Q: What does HSE12 give for Al4 As3 P1 (space group Pmn2_1, orthorhombic)?
A: The calculated widest band gap in the vicinity of the Fermi level is 2.244 eV and the calculated gap between the highest occupied and lowest unoccupied levels is 2.244 eV.

Q: What does DSH give for beta-Si3N4?
A: The calculated widest band gap in the vicinity of the Fermi level is 7.161 eV and the calculated gap between the highest occupied and lowest unoccupied levels is 7.161 eV.
In experiments on Si3N4 (amorphous), the band gap is 5.0 eV (stoichiometric).

Q: What does HSE06 give for boron incorporated on the carbon sublattice in Ba1 C1 F2 O3 Zn1 (space group P6_3/m, hexagonal) (16.7% B substitution)?
A: The calculated widest band gap in the vicinity of the Fermi level is 5.472 eV, the calculated gap between the highest occupied and lowest unoccupied levels is 1.484 eV, the net spin magnetisation per cell is 1 μB and the largest local spin magnetic moment μ_spin is 0.232 μB.

Q: What does HSE06+D3(BJ) give for a neutral vacancy on the nitrogen sublattice (site 9 of 9) in Bi1 N9 (space group P-1, triclinic) (40-atom supercell)?
A: The calculated widest band gap in the vicinity of the Fermi level is 2.044 eV, the calculated gap between the highest occupied and lowest unoccupied levels is 0.845 eV, the net spin magnetisation per cell is 1 μB and the largest local spin magnetic moment μ_spin is 0.193 μB.

Task: estimate the r²SCAN result for germanium incorporated on the arsenic sublattice in Al2 As1 P1 (space group Pca2_1, orthorhombic) (site fraction 1/8).
Answer: calculated widest band gap in the vicinity of the Fermi level 0.831 eV and calculated gap between the highest occupied and lowest unoccupied levels 0.000 eV

Q: What does HSE06+D3(BJ) give for Bi4 S2 Sb2 Te7 (space group P1, triclinic)?
A: The calculated widest band gap in the vicinity of the Fermi level is 0.626 eV and the calculated gap between the highest occupied and lowest unoccupied levels is 0.626 eV.

Task: estimate the AM05 result for a neutral N vacancy in CdHgC4N4S4 (space group P1) (28-atom cell).
Answer: calculated widest band gap in the vicinity of the Fermi level 1.242 eV and calculated gap between the highest occupied and lowest unoccupied levels 0.302 eV
Experiment gives undoped CdHgC4N4S4 (I-4) a band gap of 3.27 eV.

Q: What does HSE06 give for a neutral vacancy on the manganese sublattice in Br7 Mn2 Rb3 (space group I4/mmm, tetragonal) (24-atom supercell) (remark: not the ground state)?
A: The calculated widest band gap in the vicinity of the Fermi level is 1.673 eV, the calculated gap between the highest occupied and lowest unoccupied levels is 0.000 eV, the net spin magnetisation per cell is 13 μB and the largest local spin magnetic moment μ_spin is 4.399 μB.

Task: estimate the r²SCAN result for La2 O6 V1 Zn1 (space group R-3, rhombohedral).
Answer: calculated widest band gap in the vicinity of the Fermi level 1.557 eV and calculated gap between the highest occupied and lowest unoccupied levels 0.626 eV

Q: What does HSE06+D3(BJ) give for SiCl2 (space group Pnma)?
A: The calculated widest band gap in the vicinity of the Fermi level is 2.796 eV and the calculated gap between the highest occupied and lowest unoccupied levels is 2.796 eV.

Task: estimate the TASK result for Se3 Te1 W2 (space group P3m1, trigonal).
Answer: calculated widest band gap in the vicinity of the Fermi level 0.582 eV and calculated gap between the highest occupied and lowest unoccupied levels 0.582 eV

Q: What does HSE06 give for Al substituting for Zn in CdZn2O3 (space group I-4m2) (1 in 10)?
A: The calculated widest band gap in the vicinity of the Fermi level is 1.579 eV and the calculated gap between the highest occupied and lowest unoccupied levels is 0.000 eV.

Q: What does evGW0@r²SCAN give for CaZnO2 (space group P3121)?
A: The calculated widest band gap in the vicinity of the Fermi level is 4.471 eV and the calculated gap between the highest occupied and lowest unoccupied levels is 4.471 eV.

Task: estimate the PBEsol0 result for Hf1 O3 Pb1 (space group R3m, rhombohedral).
Answer: calculated widest band gap in the vicinity of the Fermi level 4.730 eV and calculated gap between the highest occupied and lowest unoccupied levels 4.730 eV
Experimentally, Hf1 O3 Pb1 (perovskite, Pbam) has a band gap of 3.4 eV (optical measurement).

Q: What does HSE06 give for copper incorporated on the silver sublattice in Ag1 C2 K1 (space group P4/mmm, tetragonal) (site fraction 1/8)?
A: The calculated widest band gap in the vicinity of the Fermi level is 3.366 eV and the calculated gap between the highest occupied and lowest unoccupied levels is 3.366 eV.

Task: estimate the DD-r²SCANH result for Ba2 La2 Ni1 O12 Te2 (space group R-3, rhombohedral).
Answer: calculated widest band gap in the vicinity of the Fermi level 5.336 eV, calculated gap between the highest occupied and lowest unoccupied levels 5.336 eV and largest local spin magnetic moment μ_spin 1.781 μB